crystal, space group, case, observed, functional, result
vanadium disulfide, -, freestanding sheet, -, r²SCAN, largest spin moment on one atom 1.188 μB
Ga5AlP2As4, "R3, #146", pressure: 4 GPa, -, GGA-PBEsol, hole mass (harmonic mean over directions) 0.214 m_e
HfVO4, "R-3m, #166", in the unit cell of HfSnO4, -, r²SCAN, mean distance to the nearest neighbour 2.167 Å; mean distance from the V site to its 8 nearest neighbours 2.156 Å
ZrSnO4, "Cmmm, #65", -, -, GW (G₀W₀@PBE), calculated smallest direct gap 3.688 eV
ZrSi3C2Ge2, "P3m1, #156", -, -, rev-vdW-DF2, formation energy 0.04 eV per atom
IrNiSi2, P4mm, -, -, GGA-PBEsol, volume 12.6 Å³ per atom
SnGeSi2O8, "Cmm2, #35", -0.8% equibiaxial strain in (100), -, rigid-ion Morse (force field), volume 9.4 Å³ per atom
La2Co2Cd, "P4/mbm, #127", -, -, GGA-PBE, largest spin moment on one atom 0.810 μB
B1 scandium mononitride, -, -2% equibiaxial strain in (001), "unstrained ScN (cubic, Fm-3m): density = 4.21 g/cm³ (theoretical (fully dense) density)", GGA-PBEsol, density 4.511 g/cm³; mean distance to the nearest neighbour 2.192 Å; shortest distance from Sc to its first shell of neighbours 2.192 Å; longest distance from Sc to its first shell of neighbours 2.259 Å; strain normal to the (001) plane 1.037 %
Y2CN, "R-3m, #166", -, -, PET-OMat-S (machine-learned potential), volume 15.6 Å³ per atom
Rh3Cu4Al5, "Cmm2, #35", -, -, GGA-PBEsol, density of states within about 0.4 eV of the Fermi level 0.447 states/eV per atom
Ba2VGa3O8, "P21, #4", -, -, PBE+U, lattice constant a 5.546 Å; lattice constant b 9.363 Å; lattice constant c 8.977 Å; β of the conventional cell 93.00 °
zinc orthostannate, "Pbam, #55", +0.5% equibiaxial strain in (001), "unstrained Zn2SnO4 (spinel, Fd-3m): density = 6.393 g/cm³ (X-ray density)", r²SCAN, lattice constant a 5.224 Å; lattice constant b 9.639 Å; lattice constant c 3.245 Å; density 6.370 g/cm³; mean distance to the nearest neighbour 1.960 Å; shortest distance from O to its first shell of neighbours 1.935 Å
Nb3Mo3CoAg, "R3, #146", -0.75% equibiaxial strain in (0001), -, MACE-MPA-0 (machine-learned potential), volume 16.0 Å³ per atom
wurtzite SiGe, -, -, -, r²SCAN, shear modulus (Hill average) 63.51 GPa; Young's modulus (Hill average) 152.9 GPa; energy relative to the Cm structure 22.87 meV/atom; Poisson's ratio (Hill average) 0.204; Vickers hardness (empirical estimate) 9.590 GPa
Mo4S7Se, Pm, +2.25% uniaxial strain along [010], -, GW (G₀W₀@PBE), calculated smallest direct gap 1.729 eV
Li2NaGa2, I4/mmm, -, -, PET-OMAD-S (machine-learned potential), elastic constant C44 14.06 GPa
Ag5PS4Cl2, "Amm2, #38", +1% axial strain in the [001] direction, unstrained Ag5PS4Cl2 (Amm2): volume = 21.53 Å³/atom (diffraction), GGA-PBEsol, volume 20.6 Å³ per atom
TiTaSnS6, "P3m1, #156", pressure: 4 GPa, -, DFT-LDA, volume 17.8 Å³ per atom
SnSiO4, "P2, #3", +1.2% equibiaxial strain in (100), -, GGA-PBEsol, mean electron effective mass 0.47 electron masses
cadmium metastannate, "C2/m, #12", -3% equibiaxial strain in (001), unstrained CdSnO3 (Pnma): band gap = 3.0 eV (powder), WC, calculated band gap 0.55 eV
B2 ruthenium aluminide, "Pm-3m, #221", +1% equibiaxial strain in (111), "unstrained RuAl (Pm-3m): a = 2.992 Å (diffraction); unstrained RuAl (CsCl type (B2), Pm-3m): density = 7.87 g/cm³ (theoretical density)", GGA-PBEsol, lattice constant a 2.990 Å; density 7.960 g/cm³; mean distance to the nearest neighbour 2.561 Å; shortest distance from Ru to its first shell of neighbours 2.561 Å; longest distance from Ru to its first shell of neighbours 2.598 Å; strain normal to the (111) plane -0.608 %
orthorhombic ZnSiN2, Pna21, -, "a = 5.246, b = 6.28, c = 5.022 Å (powder XRD, on the paper's own axes)", GGA-PBEsol, density 4.905 g/cm³; mean distance to the nearest neighbour 1.815 Å; lattice constant a 5.240 Å; lattice constant b 6.241 Å; lattice constant c 5.029 Å; mean distance from the Zn site to its 4 nearest neighbours 2.037 Å
InGaP2, "P3m1, #156", -, "InGaP2 (alloy, F-43m): electron mass = 0.092 m_e (film, optically detected cyclotron resonance)", GGA-PBE, mean electron effective mass 0.07 electron masses